Mg3Si2O5(OH)4 (P63cm): calculated and measured properties

Volume. Calculations give 9.76 Å³/atom with r2SCAN+rVV10. Measurements give 9.90 Å³/atom (293 K, diffraction) and 9.89 Å³/atom (diffraction).

Density. Calculations give 2.62 g/cm³ with r2SCAN+rVV10. Experiment gives 2560 kg/m³, or 2.56 g/cm³ (antigorite).